Relaxed structures from a DFT study of Cr on Mg's site in MgO (Fm-3m)

They can include metastable forms and reference structures, such as a clean host or a free molecule. Learned potentials proposed many of the starting structures, and made any amorphous part.

A periodic cell (CrMg38O39, net moment 4 μB), relaxed in HSE06:
78
Lattice="-6.306 4.204 6.306 -6.306 -6.306 4.204 6.306 4.204 6.306" pbc="T T T"
O -2.104 -2.099 2.092
Mg -2.127 -0.001 2.083
O 0.001 -0.002 2.086
Mg -4.178 -4.218 4.2
O -4.201 -2.108 4.201
Mg -2.1 -2.099 4.197
Mg -4.203 0 4.204
O -2.1 -0.003 4.194
Mg 0.001 -0.003 4.199
O -4.2 2.105 4.205
Mg -2.095 2.096 4.197
O 0.001 2.092 4.191
Mg 2.097 2.096 4.197
Mg -6.305 -4.206 6.299
O -4.2 -4.211 6.296
O -6.305 -2.107 6.291
Mg -4.203 -2.106 6.297
O -2.1 -2.103 6.308
Mg -6.305 -0.003 6.3
O -4.202 0.002 6.3
Mg -2.1 -0.007 6.304
O 0.001 -0.013 6.306
O -6.305 2.103 6.302
Mg -4.177 2.112 6.301
O -2.079 2.084 6.302
Mg 0.001 2.088 6.302
O 2.081 2.084 6.302
O -8.386 -2.105 8.388
Mg -6.305 -2.104 8.391
O -4.225 -2.105 8.388
Mg -2.127 -2.104 8.418
Mg -8.401 0 8.4
O -6.305 0.005 8.396
Mg -4.208 0 8.4
O -2.103 -0.007 8.409
Mg 0.001 -0.003 8.405
Mg -6.305 2.101 8.402
O -4.201 2.105 8.398
Mg -2.096 2.098 8.407
O 0.001 2.093 8.411
Mg 2.098 2.098 8.407
Mg -4.177 4.203 8.389
O -2.08 4.203 8.419
Mg 0.001 4.202 8.416
O 2.081 4.203 8.419
O -10.363 -2.104 10.505
Mg -8.363 -2.104 10.506
O -6.305 -2.104 10.506
Mg -4.247 -2.104 10.506
O -2.246 -2.104 10.506
O -8.385 0.014 10.505
Mg -6.306 0.01 10.505
O -4.226 0.014 10.505
Mg -2.127 -0.014 10.506
O 0.001 -0.005 10.505
O -6.304 2.111 10.501
Mg -4.204 2.105 10.504
O -2.102 2.096 10.507
Mg 0.001 2.101 10.507
O -4.204 4.201 10.499
Mg -2.101 4.204 10.51
O 0.001 4.205 10.516
O -2.104 6.309 10.511
Mg 0.001 6.304 10.508
Mg -8.401 0.002 12.611
O -6.305 0.006 12.616
Mg -4.209 0.002 12.611
O -2.104 -0.007 12.602
Mg -6.305 2.101 12.608
O -4.204 2.101 12.614
Mg -2.101 2.099 12.603
Mg -4.204 4.197 12.61
O -2.102 4.206 12.607
Mg -2.127 6.316 12.607
O -6.305 2.1 14.721
Mg -4.177 2.1 14.724
O -4.2 4.197 14.715
Cr -6.305 2.1 16.812

A periodic cell (CrMg38O39, charge -1, net moment 5 μB), relaxed in HSE06:
78
Lattice="-6.306 4.204 6.306 -6.306 -6.306 4.204 6.306 4.204 6.306" pbc="T T T"
O -2.102 -2.1 2.097
Mg -2.092 0 2.085
O 0.001 -0.001 2.251
Mg -4.214 -4.222 4.197
O -4.193 -2.093 4.195
Mg -2.106 -2.097 4.197
Mg -4.203 0.003 4.207
O -2.116 0.003 4.212
Mg 0.001 0.005 4.23
O -4.202 2.105 4.201
Mg -2.098 2.099 4.204
O 0.001 2.116 4.211
Mg 2.1 2.099 4.204
Mg -6.306 -4.223 6.286
O -4.202 -4.211 6.3
O -6.305 -2.097 6.307
Mg -4.202 -2.109 6.295
O -2.116 -2.109 6.289
Mg -6.305 -0.03 6.307
O -4.192 -0.012 6.306
Mg -2.105 -0.009 6.304
O 0.001 0.005 6.293
O -6.305 1.945 6.303
Mg -4.215 2.116 6.304
O -2.088 2.084 6.306
Mg 0.001 2.091 6.304
O 2.09 2.084 6.306
O -8.391 -2.108 8.386
Mg -6.305 -2.108 8.394
O -4.219 -2.108 8.386
Mg -2.092 -2.105 8.416
Mg -8.402 -0.005 8.401
O -6.306 -0.013 8.42
Mg -4.209 -0.005 8.402
O -2.103 -0.006 8.404
Mg 0 -0.019 8.418
Mg -6.304 2.118 8.389
O -4.2 2.104 8.403
Mg -2.095 2.103 8.406
O 0.002 2.111 8.387
Mg 2.099 2.103 8.406
Mg -4.212 4.204 8.391
O -2.085 4.206 8.421
Mg 0.001 4.207 8.414
O 2.087 4.206 8.421
O -10.351 -2.104 10.506
Mg -8.373 -2.104 10.506
O -6.305 -2.104 10.506
Mg -4.238 -2.104 10.506
O -2.26 -2.104 10.506
O -8.393 0.014 10.501
Mg -6.304 0.007 10.503
O -4.215 0.014 10.501
Mg -2.088 -0.018 10.503
O 0.002 0.154 10.504
O -6.306 2.093 10.514
Mg -4.199 2.107 10.503
O -2.113 2.111 10.501
Mg 0 2.128 10.5
O -4.187 4.207 10.518
Mg -2.101 4.207 10.513
O 0.001 4.196 10.5
O -2.102 6.309 10.507
Mg 0.001 6.321 10.521
Mg -8.404 -0.001 12.603
O -6.306 -0.018 12.597
Mg -4.207 -0.001 12.603
O -2.103 -0.007 12.607
Mg -6.304 2.093 12.577
O -4.187 2.095 12.595
Mg -2.101 2.095 12.6
Mg -4.199 4.196 12.61
O -2.112 4.192 12.612
Mg -2.089 6.32 12.61
O -6.305 2.099 14.556
Mg -4.212 2.099 14.722
O -4.202 4.198 14.71
Cr -6.305 2.1 16.812

A periodic cell (CrMg38O39, charge +4), relaxed in HSE06:
78
Lattice="-6.306 4.204 6.306 -6.306 -6.306 4.204 6.306 4.204 6.306" pbc="T T T"
O 0.002 -0.003 1.83
O -2.079 -2.077 2.069
Mg -2.159 0 2.154
Mg -4.144 -4.148 4.199
O -4.223 -2.11 4.198
Mg -2.104 -2.099 4.195
Mg -4.2 0.005 4.205
O -2.081 -0.001 4.192
O -4.226 2.13 4.226
Mg -2.095 2.098 4.209
O 0.001 2.067 4.193
Mg 2.096 2.099 4.21
Mg 0.001 0.005 4.308
O -4.226 -4.236 6.276
O -6.305 -2.144 6.274
Mg -4.2 -2.11 6.296
O -2.081 -2.105 6.309
Mg -6.305 -0.108 6.309
O -4.222 0.004 6.303
Mg -2.104 -0.006 6.306
O 0.001 -0.029 6.343
Mg -4.144 2.042 6.302
O -2.109 2.119 6.312
Mg 0.002 2.102 6.311
O 2.114 2.118 6.312
O -6.304 2.368 6.299
Cr 6.304 4.203 6.303
Mg -6.306 -4.164 6.358
Mg -2.158 -2.105 8.346
O -8.415 -2.114 8.422
Mg -6.304 -2.113 8.405
O -4.193 -2.114 8.421
Mg -8.4 -0.012 8.401
O -6.305 0.004 8.371
Mg -4.21 -0.011 8.402
O -2.078 -0.028 8.432
Mg 0.001 0.056 8.362
Mg -6.305 2.042 8.445
O -4.227 2.127 8.374
Mg -2.095 2.11 8.406
O 0 2.095 8.437
Mg 2.096 2.109 8.405
O -2.11 4.213 8.386
Mg 0.002 4.212 8.403
O 2.113 4.212 8.385
Mg -4.144 4.203 8.461
Mg 0.001 6.261 10.448
O -10.779 -2.105 10.505
Mg -8.306 -2.103 10.506
O -6.307 -2.104 10.506
Mg -4.308 -2.104 10.505
O -1.835 -2.105 10.505
O 0.002 -0.27 10.506
O -8.416 -0.019 10.495
Mg -6.305 -0.003 10.496
O -4.193 -0.02 10.495
Mg -2.158 0.055 10.504
O -6.305 2.127 10.465
Mg -4.2 2.105 10.499
O -2.082 2.094 10.505
Mg 0.001 2.207 10.499
O -4.223 4.204 10.499
Mg -2.104 4.208 10.511
O 0.001 4.242 10.533
O -2.079 6.333 10.532
Mg -6.305 2.094 12.501
Mg -8.401 0.001 12.598
O -6.305 0.032 12.613
Mg -4.21 -0.001 12.598
O -2.079 -0.031 12.581
O -4.223 2.098 12.613
Mg -2.104 2.095 12.603
Mg -4.2 4.197 12.614
O -2.081 4.208 12.609
Mg -2.158 6.246 12.609
Mg -4.143 2.099 14.651
O -4.226 4.175 14.74
O -6.303 2.1 14.978

A periodic cell (CrMg38O39, charge -2), relaxed in HSE06:
78
Lattice="-6.306 4.204 6.306 -6.306 -6.306 4.204 6.306 4.204 6.306" pbc="T T T"
Mg -2.039 -0.005 2.039
O -2.106 -2.111 2.098
O 0.008 -0.032 2.27
Mg -4.262 -4.273 4.193
O -4.191 -2.094 4.194
Mg -2.106 -2.106 4.189
Mg -4.194 0.005 4.202
O -2.108 -0.002 4.212
Mg 0.006 -0.002 4.228
O -4.195 2.096 4.191
Mg -2.094 2.095 4.2
O 0.006 2.107 4.211
Mg 2.107 2.095 4.199
Mg -6.302 -4.283 6.228
O -4.196 -4.208 6.301
O -6.3 -2.105 6.301
Mg -4.195 -2.118 6.294
O -2.109 -2.112 6.285
Mg -6.298 -0.036 6.306
O -4.185 -0.021 6.302
Mg -2.103 -0.01 6.308
O 0.007 0.007 6.29
O -6.285 1.923 6.329
Mg -4.246 2.146 6.302
O -2.079 2.081 6.303
Mg 0.006 2.086 6.31
O 2.095 2.086 6.302
Cr -6.301 4.199 6.301
O -4.024 4.185 6.303
Mg -2.064 4.197 6.299
O 0.006 4.199 6.3
Mg 2.076 4.2 6.3
Mg -4.253 4.196 8.348
O -8.386 -2.112 8.386
Mg -6.299 -2.122 8.385
O -4.214 -2.112 8.387
Mg -8.401 -0.009 8.401
O -6.298 -0.026 8.419
Mg -4.197 -0.009 8.399
O -2.105 0 8.397
Mg 0.005 -0.048 8.444
Mg -6.3 2.14 8.36
O -4.19 2.091 8.405
Mg -2.098 2.099 8.404
O 0.004 2.118 8.385
Mg 2.106 2.099 8.403
O -2.081 4.202 8.416
Mg 0.005 4.213 8.419
O 2.091 4.202 8.417
Mg -2.042 -2.105 8.456
O -2.27 -2.094 10.501
Mg -2.049 -0.055 10.5
O -8.39 0.005 10.501
Mg -6.301 0.005 10.494
O -4.215 0.01 10.5
O -0.01 0.168 10.473
O -6.302 2.084 10.515
Mg -4.192 2.101 10.495
O -2.11 2.112 10.502
Mg 0.004 2.127 10.498
O -4.185 4.203 10.52
Mg -2.1 4.209 10.51
O 0.006 4.195 10.502
O -2.099 6.299 10.503
Mg 0.008 6.372 10.575
Mg -8.402 -0.005 12.605
O -6.301 -0.016 12.594
Mg -4.2 -0.004 12.603
O -2.1 -0.005 12.612
Mg -6.3 2.093 12.576
O -4.186 2.093 12.592
Mg -2.099 2.086 12.602
Mg -4.188 4.197 12.615
O -2.103 4.186 12.61
Mg -2.033 6.364 12.61
O -6.303 2.122 14.534
O -4.188 4.202 14.706
Mg -4.255 2.096 14.765

A periodic cell (CrMg38O39, charge -2, net moment 6 μB), relaxed in HSE06:
78
Lattice="-6.306 4.204 6.306 -6.306 -6.306 4.204 6.306 4.204 6.306" pbc="T T T"
O -2.099 -2.108 2.095
Mg -2.083 -0.004 2.081
O 0.006 -0.005 2.256
Mg -4.212 -4.224 4.195
O -4.185 -2.093 4.193
Mg -2.099 -2.102 4.193
Mg -4.195 -0.001 4.203
O -2.109 -0.001 4.211
Mg 0.006 0.001 4.232
O -4.196 2.097 4.198
Mg -2.093 2.096 4.202
O 0.006 2.113 4.212
Mg 2.105 2.096 4.202
Mg -6.3 -4.225 6.282
O -4.196 -4.21 6.3
O -6.3 -2.1 6.308
Mg -4.195 -2.112 6.294
O -2.109 -2.113 6.287
Mg -6.301 -0.041 6.306
O -4.185 -0.02 6.305
Mg -2.1 -0.011 6.304
O 0.005 0.002 6.293
O -6.3 1.93 6.302
Mg -4.212 2.111 6.302
O -2.081 2.082 6.303
Mg 0.006 2.088 6.306
O 2.093 2.082 6.303
Cr -6.3 4.199 6.3
O -4.037 4.198 6.3
Mg -2.062 4.199 6.3
O 0.006 4.199 6.3
Mg 2.073 4.198 6.3
O 4.048 4.199 6.3
O -8.388 -2.111 8.387
Mg -6.3 -2.113 8.394
O -4.213 -2.111 8.387
Mg -2.083 -2.11 8.417
Mg -8.399 -0.01 8.401
O -6.3 -0.021 8.419
Mg -4.2 -0.01 8.401
O -2.098 -0.005 8.402
Mg 0.006 -0.023 8.419
Mg -6.301 2.113 8.384
O -4.197 2.096 8.401
Mg -2.094 2.101 8.402
O 0.005 2.112 8.385
Mg 2.105 2.101 8.402
Mg -4.211 4.201 8.387
O -2.082 4.202 8.416
Mg 0.006 4.204 8.41
O 2.093 4.202 8.416
O -8.388 0.009 10.5
Mg -6.3 0.003 10.498
O -4.213 0.009 10.5
Mg -2.083 -0.02 10.502
O 0.005 0.161 10.502
O -6.3 2.089 10.511
Mg -4.195 2.102 10.499
O -2.109 2.111 10.499
Mg 0.006 2.132 10.497
O -4.186 4.203 10.517
Mg -2.099 4.203 10.509
O 0.006 4.191 10.495
O -2.098 6.301 10.504
Mg 0.006 6.316 10.521
Mg -8.399 -0.005 12.602
O -6.3 -0.022 12.591
Mg -4.201 -0.005 12.602
O -2.098 -0.006 12.606
Mg -6.3 2.089 12.572
O -4.185 2.091 12.593
Mg -2.099 2.091 12.6
Mg -4.195 4.193 12.611
O -2.11 4.184 12.611
Mg -2.082 6.315 12.608
O -6.3 2.095 14.548
Mg -4.211 2.094 14.723
O -4.196 4.199 14.708

A periodic cell (CrMg38O39, charge -2, net moment 4 μB), relaxed in HSE06 with forces of up to 0.10 eV/Å left:
78
Lattice="-6.306 4.204 6.306 -6.306 -6.306 4.204 6.306 4.204 6.306" pbc="T T T"
O -2.103 -2.101 2.098
Mg -2.092 0.001 2.085
O 0.001 -0.002 2.253
Mg -4.211 -4.223 4.197
O -4.193 -2.097 4.195
Mg -2.105 -2.098 4.199
Mg -4.203 0 4.206
O -2.117 0.003 4.21
Mg 0.001 0.004 4.235
O -4.201 2.102 4.201
Mg -2.097 2.099 4.204
O 0.001 2.115 4.211
Mg 2.099 2.099 4.204
Mg -6.305 -4.224 6.289
O -4.201 -4.208 6.3
O -6.305 -2.1 6.307
Mg -4.203 -2.106 6.295
O -2.117 -2.109 6.291
Mg -6.305 -0.029 6.307
O -4.192 -0.009 6.306
Mg -2.104 -0.008 6.302
O 0.001 0.006 6.297
O -6.305 1.96 6.303
Mg -4.212 2.117 6.304
O -2.087 2.085 6.306
Mg 0.001 2.092 6.305
O 2.089 2.085 6.306
O -8.392 -2.108 8.387
Mg -6.305 -2.107 8.395
O -4.218 -2.108 8.387
Mg -2.092 -2.106 8.416
Mg -8.402 -0.006 8.402
O -6.305 -0.01 8.417
Mg -4.209 -0.006 8.402
O -2.104 -0.005 8.403
Mg 0.001 -0.02 8.416
Mg -6.305 2.118 8.391
O -4.2 2.103 8.404
Mg -2.095 2.104 8.405
O 0.002 2.109 8.39
Mg 2.098 2.104 8.405
Mg -4.212 4.205 8.391
O -2.086 4.206 8.42
Mg 0.001 4.206 8.412
O 2.088 4.206 8.42
O -10.35 -2.104 10.506
Mg -8.37 -2.104 10.506
O -6.305 -2.104 10.506
Mg -4.24 -2.104 10.506
O -2.261 -2.104 10.506
O -8.393 0.014 10.501
Mg -6.305 0.006 10.502
O -4.216 0.014 10.501
Mg -2.092 -0.019 10.503
O 0.001 0.139 10.504
O -6.305 2.093 10.511
Mg -4.2 2.106 10.505
O -2.112 2.107 10.501
Mg 0.001 2.127 10.501
O -4.187 4.207 10.516
Mg -2.1 4.204 10.512
O 0.001 4.198 10.5
O -2.103 6.306 10.507
Mg 0.001 6.323 10.518
Mg -8.403 -0.001 12.603
O -6.305 -0.017 12.596
Mg -4.207 -0.001 12.603
O -2.103 -0.004 12.606
Mg -6.305 2.094 12.572
O -4.187 2.095 12.597
Mg -2.101 2.098 12.601
Mg -4.199 4.196 12.608
O -2.112 4.195 12.612
Mg -2.092 6.322 12.611
O -6.305 2.1 14.554
Mg -4.212 2.098 14.722
O -4.201 4.199 14.709
Cr -6.305 2.1 16.812

A periodic cell (CrMg38O39, charge +4), relaxed in DD-RSH-CAM:
78
Lattice="-6.306 4.204 6.306 -6.306 -6.306 4.204 6.306 4.204 6.306" pbc="T T T"
O 0.001 0 1.796
O -2.079 -2.077 2.071
Mg -2.163 0.001 2.156
Mg -4.141 -4.148 4.196
O -4.226 -2.111 4.198
Mg -2.106 -2.095 4.189
Mg -4.198 0.009 4.208
O -2.078 0 4.192
O -4.225 2.127 4.226
Mg -2.097 2.099 4.208
O 0.001 2.066 4.194
Mg 2.098 2.099 4.208
Mg 0.001 0.009 4.324
O -4.225 -4.233 6.275
O -6.305 -2.142 6.272
Mg -4.198 -2.114 6.293
O -2.078 -2.106 6.309
Mg -6.305 -0.125 6.313
O -4.226 0.005 6.303
Mg -2.106 -0.01 6.312
O 0.001 -0.032 6.34
Mg -4.141 2.042 6.305
O -2.108 2.12 6.311
Mg 0.002 2.099 6.314
O 2.111 2.12 6.311
O -6.305 2.4 6.303
Mg -6.305 -4.16 6.358
Mg -2.162 -2.107 8.346
O -8.414 -2.114 8.423
Mg -6.304 -2.116 8.402
O -4.195 -2.113 8.423
Mg -8.403 -0.01 8.402
O -6.305 0.004 8.369
Mg -4.207 -0.01 8.402
O -2.079 -0.029 8.43
Mg 0.001 0.055 8.358
Mg -6.305 2.043 8.448
O -4.226 2.127 8.377
Mg -2.097 2.108 8.405
O 0.001 2.095 8.438
Mg 2.098 2.108 8.405
O -2.108 4.212 8.384
Mg 0.001 4.215 8.405
O 2.111 4.212 8.384
Mg -4.141 4.205 8.462
Mg 0.001 6.259 10.45
O -10.81 -2.104 10.505
Mg -8.289 -2.104 10.506
O -6.305 -2.104 10.506
Mg -4.322 -2.104 10.506
O -1.8 -2.104 10.505
O 0.002 -0.302 10.504
O -8.414 -0.021 10.496
Mg -6.305 -0.001 10.494
O -4.195 -0.022 10.496
Mg -2.162 0.056 10.502
O -6.305 2.13 10.467
Mg -4.198 2.109 10.495
O -2.078 2.093 10.504
Mg 0.001 2.224 10.494
O -4.226 4.204 10.498
Mg -2.106 4.212 10.514
O 0.001 4.24 10.535
O -2.079 6.331 10.532
Mg -6.305 2.089 12.484
Mg -8.403 -0.001 12.599
O -6.305 0.033 12.613
Mg -4.208 -0.001 12.599
O -2.079 -0.029 12.581
O -4.226 2.098 12.615
Mg -2.106 2.09 12.599
Mg -4.198 4.193 12.618
O -2.078 4.209 12.609
Mg -2.162 6.246 12.611
Mg -4.141 2.097 14.652
O -4.225 4.175 14.736
O -6.304 2.098 15.01
Cr -6.305 2.101 16.812

A periodic cell (CrMg38O39, charge +4), relaxed in DD-RSH-CAM with forces of up to 0.10 eV/Å left:
78
Lattice="-6.306 4.204 6.306 -6.306 -6.306 4.204 6.306 4.204 6.306" pbc="T T T"
O -0.03 -0.002 1.951
O -2.104 -2.105 2.079
Mg -2.158 0.005 2.161
Mg -4.144 -4.077 4.223
O -4.22 -2.098 4.188
Mg -2.089 -2.094 4.185
Mg -4.189 -0.016 4.196
O -2.092 -0.004 4.198
O -4.207 2.108 4.223
Mg -2.08 2.09 4.203
O 0.003 2.075 4.202
Mg 2.084 2.108 4.218
Mg -0.007 0.01 4.263
O -4.21 -4.214 6.292
O -6.306 -2.145 6.267
Mg -4.215 -2.108 6.294
O -2.086 -2.099 6.308
Mg -6.309 -0.114 6.318
O -4.222 -0.026 6.3
Mg -2.09 -0.019 6.301
O 0.006 -0.02 6.327
Mg -4.147 1.947 6.289
O -2.119 2.127 6.304
Mg 0.003 2.103 6.302
O 2.107 2.104 6.319
O -6.263 2.346 6.285
Mg 2.018 4.206 6.311
O 4.365 4.201 6.32
Mg -6.308 -4.185 6.351
Cr 6.172 4.181 6.403
Mg -2.241 -2.075 8.342
O -8.385 -2.113 8.417
Mg -6.302 -2.115 8.404
O -4.221 -2.112 8.42
Mg -8.385 -0.011 8.407
O -6.3 0.015 8.373
Mg -4.221 -0.005 8.405
O -2.099 -0.015 8.42
Mg -0.033 0.109 8.36
Mg -6.303 2.073 8.44
Mg -2.108 2.124 8.394
O 0.006 2.107 8.429
Mg 2.101 2.131 8.399
O -4.213 2.158 8.352
O -2.106 4.223 8.396
Mg 0.005 4.215 8.399
O 2.108 4.212 8.393
Mg -4.156 4.237 8.511
O -10.707 -2.089 10.485
Mg -8.28 -2.091 10.512
O -6.294 -2.098 10.511
O 0.05 -0.28 10.474
O -8.417 -0.012 10.498
Mg -6.299 0.007 10.494
O -4.2 -0.005 10.488
Mg -2.166 0.05 10.501
O -6.295 2.125 10.473
Mg -4.194 2.111 10.503
O -2.078 2.091 10.494
Mg -0.001 2.201 10.493
O -4.207 4.215 10.516
Mg -2.099 4.204 10.516
O 0.001 4.215 10.533
Mg 0.038 6.193 10.464
O -2.037 6.375 10.537
Mg -6.305 2.097 12.491
Mg -8.389 0.013 12.608
O -6.294 0.031 12.623
Mg -4.202 -0.007 12.587
O -2.092 -0.012 12.583
O -4.214 2.095 12.604
Mg -2.086 2.084 12.583
Mg -4.203 4.186 12.608
O -2.08 4.208 12.609
Mg -2.162 6.249 12.614
Mg -4.06 2.041 14.597
O -4.261 4.088 14.765
O -6.322 2.101 14.871

A periodic cell (CrMg38O39, charge +3, net moment 1 μB), relaxed in DD-RSH-CAM with forces of up to 0.11 eV/Å left:
78
Lattice="-6.306 4.204 6.306 -6.306 -6.306 4.204 6.306 4.204 6.306" pbc="T T T"
O -0.001 -0.001 1.887
O -2.084 -2.09 2.077
Mg -2.139 -0.002 2.131
Mg -4.142 -4.176 4.198
O -4.231 -2.114 4.202
Mg -2.107 -2.099 4.189
Mg -4.194 0.015 4.202
O -2.082 -0.003 4.196
O -4.219 2.117 4.218
Mg -2.102 2.1 4.2
O 0.001 2.072 4.199
Mg 2.105 2.1 4.2
Mg 0.001 0.004 4.282
O -4.218 -4.222 6.283
O -6.306 -2.139 6.272
Mg -4.195 -2.121 6.299
O -2.083 -2.103 6.305
Mg -6.305 -0.112 6.311
O -4.231 0.008 6.299
Mg -2.108 -0.006 6.312
O 0.001 -0.024 6.321
Mg -4.141 2.07 6.303
O -2.102 2.117 6.306
Mg 0.001 2.097 6.31
O 2.104 2.117 6.306
O -6.305 2.412 6.303
O -4.408 4.202 6.302
Mg 2.019 4.202 6.302
Mg -6.304 -4.185 6.358
O -8.411 -2.106 8.419
Mg -6.306 -2.117 8.405
O -4.2 -2.106 8.419
Mg -2.138 -2.104 8.37
Mg -8.405 -0.001 8.4
O -6.305 0.007 8.368
Mg -4.204 0 8.399
O -2.084 -0.016 8.424
Mg 0.001 0.027 8.351
O -4.219 2.114 8.384
Mg -2.099 2.098 8.408
O 0.001 2.091 8.439
Mg 2.102 2.099 8.408
Mg -4.168 4.203 8.437
O -2.106 4.204 8.388
Mg 0 4.215 8.402
O 2.106 4.205 8.388
Mg -6.305 2.071 8.456
Mg 0.001 6.283 10.449
Mg -8.32 -2.104 10.506
O -6.303 -2.104 10.506
O -1.892 -2.103 10.506
O 0 -0.314 10.504
O -8.409 -0.018 10.501
Mg -6.306 0.001 10.497
O -4.203 -0.019 10.5
Mg -2.164 0.029 10.505
O -6.305 2.123 10.485
Mg -4.196 2.104 10.496
O -2.073 2.091 10.508
Mg 0.001 2.21 10.496
O -4.221 4.2 10.502
Mg -2.11 4.22 10.509
O 0.001 4.238 10.536
O -2.085 6.321 10.524
Mg -6.305 2.094 12.524
Mg -8.408 -0.002 12.607
O -6.304 0.026 12.609
Mg -4.201 -0.001 12.607
O -2.084 -0.019 12.589
O -4.222 2.102 12.612
Mg -2.11 2.083 12.605
Mg -4.197 4.197 12.618
O -2.073 4.212 12.606
Mg -2.163 6.274 12.609
Mg -4.168 2.1 14.677
O -4.219 4.189 14.729
O -6.306 2.099 14.918
Cr -6.302 2.1 16.811

A periodic cell (CrMg38O39, charge +2, net moment 2 μB), relaxed in DD-RSH-CAM with forces of up to 0.16 eV/Å left:
78
Lattice="-6.306 4.204 6.306 -6.306 -6.306 4.204 6.306 4.204 6.306" pbc="T T T"
O 0.006 0.005 1.915
O -2.089 -2.088 2.1
Mg -2.125 0.007 2.129
Mg -4.166 -4.178 4.208
O -4.215 -2.105 4.212
Mg -2.1 -2.095 4.205
Mg -4.193 0.012 4.212
O -2.079 0.004 4.202
O -4.203 2.116 4.218
Mg -2.095 2.106 4.209
O 0.006 2.083 4.201
Mg 2.106 2.106 4.208
Mg 0.006 0.008 4.273
Mg -6.302 -4.178 6.339
O -4.206 -4.206 6.303
O -6.301 -2.124 6.294
Mg -4.195 -2.101 6.31
O -2.079 -2.094 6.322
Mg -6.3 -0.06 6.315
O -4.215 0.017 6.31
Mg -2.1 0.005 6.318
O 0.006 -0.011 6.338
Mg -4.169 2.091 6.312
O -2.102 2.12 6.314
Mg 0.006 2.111 6.316
O 2.113 2.119 6.314
O -6.302 2.295 6.313
O -8.408 -2.098 8.426
Mg -6.3 -2.1 8.416
O -4.192 -2.098 8.425
Mg -2.127 -2.095 8.395
Mg -8.401 0.006 8.412
O -6.301 0.015 8.39
Mg -4.2 0.008 8.412
O -2.09 -0.001 8.423
Mg 0.006 0.034 8.394
Mg -6.3 2.082 8.435
O -4.205 2.116 8.406
Mg -2.095 2.108 8.416
O 0.006 2.099 8.439
Mg 2.107 2.108 8.415
Mg -4.167 4.209 8.435
O -2.101 4.213 8.403
Mg 0.007 4.215 8.411
O 2.115 4.212 8.403
Cr -12.605 -2.098 10.511
O -10.656 -2.094 10.518
Mg -8.353 -2.096 10.517
O -6.301 -2.095 10.516
Mg -4.247 -2.096 10.516
O -1.947 -2.096 10.517
O 0.007 -0.185 10.517
O -8.407 -0.005 10.514
Mg -6.299 0.005 10.513
O -4.191 -0.005 10.514
Mg -2.125 0.026 10.516
O -6.3 2.126 10.489
Mg -4.194 2.109 10.511
O -2.079 2.1 10.518
Mg 0.006 2.174 10.514
O -4.215 4.208 10.507
Mg -2.1 4.216 10.518
O 0.006 4.238 10.534
O -2.089 6.321 10.523
Mg 0.008 6.293 10.491
Mg -8.401 0.009 12.618
O -6.3 0.031 12.629
Mg -4.199 0.008 12.619
O -2.09 -0.002 12.61
Mg -6.3 2.106 12.553
O -4.215 2.11 12.629
Mg -2.1 2.103 12.617
Mg -4.194 4.209 12.624
O -2.079 4.219 12.616
Mg -2.128 6.292 12.619
Mg -4.168 2.107 14.703
O -4.205 4.202 14.727
O -6.301 2.109 14.907

A periodic cell (CrMg38O39, charge +1, net moment 3 μB), relaxed in DD-RSH-CAM:
78
Lattice="-6.306 4.204 6.306 -6.306 -6.306 4.204 6.306 4.204 6.306" pbc="T T T"
O 0.006 0.007 2.024
O -2.093 -2.092 2.106
Mg -2.112 0.007 2.123
Cr -6.3 -6.3 4.21
Mg -4.183 -4.183 4.209
O -4.206 -2.1 4.211
Mg -2.097 -2.095 4.21
Mg -4.197 0.007 4.21
O -2.088 0.006 4.205
Mg 0.006 0.008 4.232
O -4.201 2.111 4.214
Mg -2.096 2.108 4.21
O 0.006 2.098 4.205
Mg 2.108 2.108 4.21
Mg -6.3 -4.185 6.326
O -4.2 -4.2 6.309
O -6.3 -2.106 6.304
Mg -4.197 -2.096 6.312
O -2.088 -2.095 6.317
Mg -6.3 -0.016 6.314
O -4.206 0.011 6.311
Mg -2.097 0.006 6.313
O 0.006 -0.001 6.322
Mg -4.183 2.094 6.313
O -2.101 2.116 6.313
Mg 0.006 2.109 6.312
O 2.112 2.116 6.313
O -6.3 2.192 6.312
O -8.406 -2.097 8.421
Mg -6.3 -2.096 8.415
O -4.194 -2.097 8.421
Mg -2.112 -2.096 8.4
Mg -8.402 0.006 8.414
O -6.3 0.011 8.404
Mg -4.198 0.006 8.414
O -2.093 0.003 8.416
Mg 0.006 0.021 8.401
Mg -6.3 2.094 8.427
O -4.201 2.112 8.412
Mg -2.096 2.109 8.414
O 0.006 2.103 8.424
Mg 2.108 2.108 8.415
Mg -4.183 4.211 8.428
O -2.101 4.211 8.407
Mg 0.006 4.211 8.414
O 2.112 4.211 8.407
O -10.588 -2.096 10.516
Mg -8.379 -2.096 10.516
O -6.3 -2.096 10.516
Mg -4.22 -2.096 10.516
O -2.012 -2.096 10.516
O 0.006 -0.078 10.516
O -8.407 -0.001 10.515
Mg -6.3 0.006 10.516
O -4.194 -0.001 10.515
Mg -2.112 0.02 10.515
O -6.3 2.116 10.505
Mg -4.197 2.108 10.515
O -2.088 2.103 10.517
Mg 0.006 2.131 10.515
O -4.206 4.21 10.511
Mg -2.097 4.211 10.516
O 0.006 4.221 10.524
O -2.093 6.315 10.52
Mg 0.006 6.299 10.502
Mg -8.402 0.007 12.618
O -6.299 0.016 12.623
Mg -4.197 0.007 12.618
O -2.093 0.004 12.615
Mg -6.3 2.107 12.596
O -4.206 2.109 12.623
Mg -2.097 2.107 12.618
Mg -4.197 4.21 12.619
O -2.088 4.215 12.617
Mg -2.112 6.298 12.619
Mg -4.182 2.108 14.706
O -4.201 4.207 14.722
O -6.3 2.108 14.804
